Calculated properties

At the DFT-PBEsol level, the Al(Si) defect (6-fold site) in Ge₂SiN₄ [R3m] (site fraction 1/4) shows a lattice constant a of 5.731 Å, a lattice constant c of 14.02 Å, a mean distance from the doped site to its 6 nearest neighbours of 1.993 Å and a change in volume per atom of 1.144 %.
As measured, MoPt2Si3 (Pmc21) has a = 3.484, b = 9.151, c = 5.482 Å (293 K, diffraction, on the paper's own axes). According to DFT-PBEsol, MoPt₂Si₃ [Pmc2₁] has a lattice constant a of 3.492 Å, a lattice constant b of 9.140 Å and a lattice constant c of 5.465 Å.
In the lab, Ni2Al3 (P-3m1) shows a = 4.036, c = 4.9 Å and a density of 4.787 g/cm³ (X-ray). At the DFT-PBE level, δ-Ni₂Al₃ [P-3m1] shows a lattice constant a of 4.036 Å, a lattice constant c of 4.920 Å, a density of 4.746 g/cm³, a mean distance to the nearest neighbour of 2.446 Å and a mean distance from Ni to its 11 nearest neighbours of 2.553 Å.
At the DFT-PBE level, the Ag(Mg) defect (site 2 of 2) in ordered Mg₀.₈Zn₀.₂O [R-3m] (site fraction 1/16) shows a lattice constant a of 3.036 Å, a lattice constant c of 37.19 Å, a mean distance from the doped site to its 6 nearest neighbours of 2.268 Å and a change in volume per atom of 1.976 %.
At the DFT-PBEsol level, the Ge(Si) defect in willemite-II trisilicon tetranitride (site fraction 1/12) shows a lattice constant a of 6.486 Å, a mean distance from the doped site to its 4 nearest neighbours of 1.842 Å and a change in volume per atom of 1.356 %.
According to DFT-PBE, Bi substituting for Sn in rock-salt SnSe [Fm-3m] (1 in 16) has a lattice constant a of 6.060 Å, a mean distance from the doped site to its 6 nearest neighbours of 3.023 Å and a change in volume per atom of 0.213 %.
At the DFT-PBE level, Hf₅C₂N₃ [C2/m] shows a lattice constant a of 5.623 Å, a lattice constant b of 3.244 Å and a lattice constant c of 13.33 Å.
Measurements on LiCoO2 (R-3m) find a = 2.816, c = 14.05 Å (layered α-NaFeO2 type (HT), powder, hydrothermally synthesised, XRD). According to DFT-PBE, layered lithium cobalt dioxide [R-3m] has a lattice constant a of 2.848 Å and a lattice constant c of 14.01 Å.
At the DFT-PBEsol level, the Sn(As) defect (site 3 of 6) in InGa₅As₆ [Pm] (Sn doping level: 16.7%) shows a lattice constant a of 7.109 Å, a lattice constant b of 4.009 Å, a lattice constant c of 10.26 Å, a mean distance from the doped site to its 4 nearest neighbours of 2.685 Å and a change in volume per atom of 3.559 %.
At the DFT-PBE level, the C(O) defect in Zr₃O [R-3c] (site fraction 1/8) shows a lattice constant a of 5.663 Å, a lattice constant c of 15.71 Å, a mean distance from the doped site to its 6 nearest neighbours of 2.269 Å and a change in volume per atom of 0.638 %.
At the r2SCAN+D3(BJ) level, Mo2SSe3 [Imm2] shows a lattice constant a of 3.268 Å, a lattice constant b of 25.72 Å and a lattice constant c of 5.658 Å.
Measurements on PtAl (P213) find a = 4.863 Å (FeSi type, powder XRD with LaB6 standard). According to DFT-PBE, FeSi-type PtAl has a lattice constant a of 4.915 Å.
At the DFT-PBEsol level, MnS [R-3m] shows a lattice constant a of 3.576 Å and a lattice constant c of 8.660 Å.
At the DFT-r2SCAN level, the Sb(Ge) defect (site 3 of 3) in ordered Ge₀.₇₅Si₀.₂₅O₂ [Pmmm] (site fraction 1/12) shows a lattice constant a of 2.862 Å, a lattice constant b of 6.202 Å, a lattice constant c of 6.245 Å and a change in volume per atom of 3.192 %.
According to DFT-PBEsol, In₂CTe [R3m] has a lattice constant a of 3.943 Å, a lattice constant c of 21.67 Å, a density of 6.304 g/cm³, a mean distance to the nearest neighbour of 2.359 Å and a shortest distance between two atoms of 2.170 Å.
Experimentally, PdSn (Pnma) has a = 6.13 Å (oP8, on the paper's own axes). At the DFT-PBEsol level, MnP-type PdSn shows a lattice constant a of 6.123 Å, a lattice constant b of 3.926 Å, a lattice constant c of 6.298 Å, a density of 9.878 g/cm³, a mean distance to the nearest neighbour of 2.656 Å and a shortest distance between two atoms of 2.656 Å.
According to DFT-PBEsol, the O(N) defect in LiCNS [P6₃mc] (O doping level: 25%) has a lattice constant a of 4.160 Å, a lattice constant c of 10.64 Å, a mean distance from the doped site to its nearest neighbour of 1.217 Å and a change in volume per atom of -1.379 %.
According to DFT-PBEsol, the Ta(Ti) defect in Ba₂NbTiO₆ [P4/mmm] (site fraction 1/4) has a lattice constant a of 4.040 Å, a lattice constant c of 8.069 Å, a mean distance from the doped site to its 6 nearest neighbours of 2.010 Å and a change in volume per atom of 0.980 %.
According to DFT-PBE, the Sn(Al) defect (site 1 of 4) in ordered AlTe₀.₅Se₀.₂₅S₀.₂₅ [Pm] (with 12.5% tin and +0.5% equibiaxial strain parallel to (100) in the ordered crystal's frame) has a lattice constant a of 6.359 Å, a lattice constant b of 3.997 Å, a lattice constant c of 9.571 Å, a mean distance from the doped site to its 4 nearest neighbours of 2.715 Å and a change in volume per atom of 3.786 %.
According to DFT-PBEsol, Si₃Ge₂Sn [P3m1] has a lattice constant a of 4.021 Å and a lattice constant c of 9.912 Å.
According to DFT-r2SCAN, ordered Ga₀.₂Al₀.₈Sb [Imm2] has a lattice constant a of 4.370 Å, a lattice constant b of 21.83 Å, a lattice constant c of 6.169 Å, a density of 4.438 g/cm³, a mean distance to the nearest neighbour of 2.670 Å and a shortest distance between two atoms of 2.661 Å.
According to DFT-PBEsol, the W(Mo) defect in MoNi [P4/mmm] (+1.6% equibiaxial strain parallel to (001), W doping level 25%) has a lattice constant a of 2.649 Å, a lattice constant c of 3.680 Å, a mean distance from the doped site to its 12 nearest neighbours of 2.633 Å and a change in volume per atom of 0.106 %.
At the DFT-PBE level, the Cd(Al) defect in ordered InGa₀.₅Al₀.₅O₃ [R3] (site fraction 1/4) shows a lattice constant a of 5.340 Å, a lattice constant c of 14.13 Å, a mean distance from the doped site to its 6 nearest neighbours of 2.257 Å and a change in volume per atom of 3.246 %.
According to rev-vdW-DF2, TaWSSe3 [P3m1] has a lattice constant a of 3.344 Å and a lattice constant c of 12.79 Å.
According to DFT-PBE, Ni substituting for Rh in IrRhAl4 [I4/mmm] (1 in 4) has a lattice constant a of 6.051 Å, a lattice constant c of 5.578 Å, a mean distance from the doped site to its 10 nearest neighbours of 2.572 Å and a change in volume per atom of -0.986 %.
According to PBE+D3(BJ), ordered Mg₀.₅Cd₀.₅I₂ [C2/m] has a lattice constant a of 15.47 Å, a lattice constant b of 4.183 Å, a lattice constant c of 7.257 Å, a density of 5.158 g/cm³, a mean distance to the nearest neighbour of 2.935 Å and a β of the conventional cell of 118.0 °.
At the DFT-PBE level, the Pd(Ni) defect (site 2 of 3) in FeNiB [Amm2] (site fraction 1/8) shows a lattice constant a of 4.266 Å, a lattice constant b of 7.161 Å, a lattice constant c of 7.173 Å, a mean distance from the doped site to its 15 nearest neighbours of 2.542 Å and a change in volume per atom of 2.488 %.
At the DFT-PBEsol level, N substituting for C in Ge5C3 [P-43m] (16.7% N) shows a lattice constant a of 4.869 Å, a mean distance from the doped site to its 4 nearest neighbours of 2.085 Å and a change in volume per atom of 0.009 %.
According to DFT-PBEsol, ordered Mg₀.₇₅Zn₀.₂₅O [Pmm2] has a lattice constant a of 3.491 Å, a lattice constant b of 4.231 Å and a lattice constant c of 6.024 Å.
According to DFT-PBEsol, N substituting for C in Ta3AlC2 [P63/mmc] (8.33% N) has a lattice constant a of 3.075 Å, a lattice constant c of 19.12 Å, a mean distance from the doped site to its 6 nearest neighbours of 2.202 Å and a change in volume per atom of -0.186 %.
When MgSnO3 (R-3) is measured, a = 5.25, c = 14.09 Å (ilmenite, X-ray diffraction). At the DFT-PBEsol level, ilmenite-type magnesium metastannate shows a lattice constant a of 5.279 Å, a lattice constant c of 14.10 Å, a density of 5.593 g/cm³, a mean distance to the nearest neighbour of 2.045 Å and a mean distance from Sn to its 6 nearest neighbours of 2.090 Å.
Experiment gives CsVBr3 (P63/mmc) a = 7.57, c = 6.32 Å (diffraction). At the DFT-PBEsol level, CsVBr3 [P63/mmc] (remark: not the ground state) shows a lattice constant a of 7.454 Å, a lattice constant c of 6.385 Å, a density of 4.578 g/cm³, a mean distance to the nearest neighbour of 2.826 Å and a shortest distance between two atoms of 2.600 Å.